Computed values

Crystal	Symmetry	System	Functional	Remark	Volume [A^3/atom]	measured
PtFe₃Zr₈	C222	-	PBEsol	-	18.5	-
PdIrSi	P4/nmm	-	LDA	-	13.8	-
WTi₂S₄Se₂	Cm	-	r2SCAN+D3(BJ)	-	19.4	-
PdInCl6	P-1	-	r²SCAN	-	23.2	-
Ga₂Li₂MgSr	P3̄m1	-	r²SCAN	-	22.2	-
PtTa₂Si₂	Immm	-	r²SCAN	-	15.1	-
SnIr₆Hf	Amm2	-	PET-MAD-S 1.6 (machine-learned potential)	-	15.4	-
CuCo₃TiTa	R3m	under uniaxial strain of +0.8% in the [0001] direction	EAM (force field)	-	13.1	-
bismuth bromide	P2₁/c	under uniaxial strain of -0.5% in the [010] direction	rev-vdW-DF2	-	35.5	unstrained BiBr3 (C2/m): volume 36.37 Å³/atom (diffraction)
Nb2As2P	Cm	-	PBEsol	-	17.8	-
C8H26Al2N4	P-1	at 3 GPa	HSE06+D3	-	7.0	-
Sc3Ni	Cmcm	-1.5% biaxial strain in the (001) plane	r²SCAN	-	20.5	-
C₃₄H₄₄	P1̄	external pressure of 3 GPa	r2SCAN+D3(BJ)	-	6.9	C34H44 (P-1) at ambient pressure: volume 8.63 Å³/atom (223 K, diffraction)
GeSi₅	C222	ε_biax = -1.5% in the (001) plane	MACE-MPA-0 (machine-learned potential)	-	20.5	-
SnZn₄Te₄Se	Cm	-	HSE06	-	30.2	-
zincblende gallium nitride	-	under uniaxial strain of -0.8% in the [110] direction	r²SCAN	-	11.4	unstrained GaN (P63mc): volume 11.52 Å³/atom (diffraction)
Ir₃Co	Pm3̄m	ε_biax = -2.4% in the (001) plane	PET-OMAD-S (machine-learned potential)	-	12.8	-
SnGaMn₆	P4/mmm	-	HSE06	not the ground state; doubtful	18.1	-
FeLaSi₃	I4mm	-	MACE-MPA-0 (machine-learned potential)	-	17.1	-
CsAuF4	P4/mmm	-	r²SCAN	-	19.6	-
PtPd₃CoMo₅	Pmm2	-	HSE06	-	14.6	-
SrNiF4	Cmcm	-	MACE-MPA-0 (machine-learned potential)	-	14.5	-
Hf₂LiCl₆	P3̄1m	-	HISS	-	21.6	-
Ba2SOCl2	C2	-	rev-vdW-DF2	-	28.1	-